{"formula": "Ga2SeS", "sg": "P63mc", "case": "-1% uniaxial strain along [1-100]", "xc": "PBE+D3(BJ)", "remark": "without LO-TO splitting", "top zone-centre optical mode [1/cm]": 337, "measured": "unstrained GaSe0.5S0.5 (alloy, layered hexagonal, P63/mmc): highest zone-centre phonon 340 cm⁻¹ (Raman spectroscopy)"}
{"formula": "zincblende gallium arsenide", "sg": "F-43m", "case": "-0.8% biaxial strain in the (001) plane", "xc": "Tersoff (force field)", "remark": "without LO-TO splitting", "top zone-centre optical mode [1/cm]": 356, "measured": "unstrained GaAs (F-43m): highest zone-centre phonon 269.1 cm⁻¹ (polycrystal, 295 K, micro-Raman)"}
{"formula": "rocksalt cesium iodide", "case": "+1.5% biaxial strain in the (001) plane", "xc": "PET-MAD-S 1.6 (machine-learned potential)", "remark": "without LO-TO splitting", "top zone-centre optical mode [1/cm]": 64, "measured": "unstrained CsI (Pm-3m): highest zone-centre phonon 63.71 cm⁻¹ (measured phonon dispersion)"}
{"formula": "cesium chloride (CsCl)", "sg": "Fm-3m", "case": "on the lattice of RbCl", "xc": "DFT (PBEsol)", "remark": "without LO-TO splitting", "top zone-centre optical mode [1/cm]": 141, "measured": "CsCl (Pm-3m): highest zone-centre phonon 101 cm⁻¹ (film, far-infrared transmission)"}